Calculations on Bi4As2Se3 (space group P-3m1) with DFT (r2SCAN) yield a cell volume per atom of 28.9 Å³/atom. Calculations on rock-salt NY with DFT (r2SCAN) yield a G of 129 GPa and a modulus of elasticity in tension of 308 GPa. With r2SCAN+D4, we obtain for As2GeTe4 (space group R-3m) a compression modulus of 37 GPa. With HSEsol, we obtain for AgBaSe3Y (space group Cmcm) an ε(0) of 15.0. With hybrid DFT (HSE06), we obtain for Sr3MoO6 (space group P21/c) a computed energy band gap of 3.78 eV. With DFT (r2SCAN), we obtain for the (100) facet of CaCu4P2 (space group P21/c) a workfunction of 3.81 eV. With hybrid DFT (HSE06), we obtain for CuKTe2Zn (space group I-4m2) a highest Γ-point phonon frequency without LO–TO splitting (HSE06) of 184 cm-1, an IR intensity of the strongest mode (HSE06) of 237 km/mol per formula unit, a volume-normalized sum of all IR mode intensities calculated with HSE06 of 4.38 km/mol per Å³, a fraction of the total IR intensity in the strongest line (HSE06) of 39 % and a strongest IR-active phonon frequency from the HSE06 hybrid functional of 106 cm-1. With Boltzmann equation in r2SCAN+rVV10, we obtain for In4AsP3 (space group Amm2) a Wigner coherence term as a fraction of the total lattice thermal conductivity at 300 K (r2SCAN, Boltzmann transport) of 0.22 %, a κ_L anisotropy (max/min) at 300 K from the r²SCAN phonon BTE of 1.12, a lowest directional κ_L at 300 K (r2SCAN, phonon BTE) of 33.14 W/m·K, a mean relative phonon linewidth at 300 K (BTE, r2SCAN) of 0.58 % and a r²SCAN+rVV10 κ_l,avg at T = 300 K of 34.8 W/m·K. With DFT (r2SCAN), we obtain for Ta3GaN (space group Cmcm) a D_calc of 14.60 g/cm³, an energy relative to the most stable decomposition products of 48 meV per atom, an E_coh of 6.98 eV/atom and a DOS at E_F of 0.38 per eV per atom. With DFT (r2SCAN), we obtain for B3Ge2Ni8 (space group Pmmn) a G of 91 GPa and a modulus of elasticity in tension of 240 GPa. Calculations on O12Te3W (space group P-1) (temperature: 300) with hybrid DFT (HSE06) yield a lattice thermal cond. κ_latt ∥ c (T = 300 K, HSE06, Boltzmann eq.) of 28.01 W/m·K. Calculations on GeHf (space group Cmcm) with DFT (r2SCAN) yield a D_calc of 11.51 g/cm³, an energy relative to the most stable decomposition products of 23 meV per atom, an E_coh of 5.79 eV/atom and a DOS at E_F of 0.30 per eV per atom. Calculations on fct FePt with DFT (r2SCAN) yield a cell volume per atom of 13.9 Å³/atom. Measurements on FePt (P4/mmm) find a volume of 13.70 Å³/atom (diffraction). With r2SCAN+U, we obtain for O8V2Zn3 (space group P-1) a net magnetic moment μ of 0.00 μB/atom. Calculations on the (21-34) surface of Li3CuF6 (space group R-3) with DFT (r2SCAN) yield an E_surf of 0.64 J m⁻². Calculations on the (001) facet of Hf2N4Zr (space group Cmcm) with DFT (r2SCAN) (remark: may be polar) yield an E_surf of 1.89 J m⁻².